{"formula": "V2Cd2CaO7", "sg": "Cmc21", "xc": "PBE+U", "formation energy from the elements [eV atom⁻¹]": -2.3}
{"formula": "33R-SiC", "case": "uniaxial [11-20] strain of -3%", "xc": "MEAM (force field)", "strain energy [meV per atom]": 10.73, "longitudinal stress in uniaxial tension (+) or compression (−) [GPa]": -11.07}
{"formula": "WS2", "sg": "P63/mmc", "case": "(0001) plane strained biaxially by +3.6%", "lab value": "unstrained WS2 (P63/mmc): highest zone-centre phonon 438.3 cm⁻¹ (powder, 300 K, infrared reflectance)", "xc": "vdW-DF-cx", "remark": "without LO-TO splitting", "top zone-centre optical mode [cm^-1]": 416}
{"formula": "Mn3WP2As2", "sg": "Pm", "xc": "DFT-LDA", "net magnetic moment μ [Bohr magnetons per atom]": 0.6}
{"formula": "α-WSi2", "case": "(001) plane strained biaxially by -3.6%", "xc": "DFT (PBE)", "D(E) averaged from about 0.2 eV below to about 0.2 eV above E_F [states/eV per atom]": 0.128, "strain energy [meV per atom]": 60.93, "average in-plane stress (tensile positive) [GPa]": -20.91}
{"formula": "vacancy-ordered double perovskite Cs2SnCl6", "sg": "Fm-3m", "lab value": "volume 30.77 Å³/atom (diffraction)", "xc": "r2SCAN meta-GGA", "volume [Å3/atom]": 32}
{"formula": "Mo3WN4", "sg": "C2/m", "case": "(100) plane strained biaxially by +2.4%", "xc": "PET-MAD-S 1.6 (machine-learned potential)", "volume [Å3/atom]": 10}
{"formula": "PbCaTe2", "sg": "P4/mmm", "case": "(001) plane strained biaxially by +2.4%", "xc": "TPSS", "hole effective mass (harmonic mean over directions) [mₑ]": 0.184, "strain energy [meV per atom]": 11.08, "average in-plane stress (tensile positive) [GPa]": 2.181}
{"formula": "VMnO3", "sg": "P21/c", "xc": "PBE+U", "volume [Å3/atom]": 10}
{"formula": "Ti2SrSnO6", "sg": "Fm-3m", "xc": "SevenNet-0 (machine-learned potential)", "lowest optical phonon frequency at Γ (imaginary shown as negative) [cm^-1]": -191.8}
{"formula": "HfSnSi2O8", "sg": "P2", "case": "-1% biaxial strain in the (010) plane", "xc": "DFT (PBE)", "remark": "doubtful", "hole effective mass (harmonic mean over directions) [mₑ]": 2.658}
{"formula": "AlGaO3", "sg": "R3c", "case": "(0001) plane strained biaxially by -0.5%", "lab value": "AlGaO3 (alloy, R-3c): band gap 6.45 eV (film, XPS energy-loss onset)", "xc": "PW91", "calculated smallest direct gap [eV]": 4.359}
{"formula": "MoN", "sg": "P63mc", "xc": "DFT (PBEsol)", "volume [Å3/atom]": 12}
{"formula": "GeHf3O8", "sg": "C2", "case": "+2.25% shear, axes [001] and [010]", "xc": "HSE06 hybrid DFT", "calculated bandgap [eV]": 6.0}
{"formula": "stannite Cu2CdSiTe4", "sg": "I-42m", "case": "+1.6% uniaxial strain along [110]", "xc": "PET-OMAD-S (machine-learned potential)", "volume [Å3/atom]": 28}
{"formula": "FePtNi6", "sg": "Fm-3m", "xc": "r2SCAN meta-GGA", "D(E) averaged from about 0.2 eV below to about 0.2 eV above E_F [states/eV per atom]": 0.690, "spin polarization near the Fermi level [%]": -58.29, "max. atomic spin moment m_s [μ_B]": 3.222}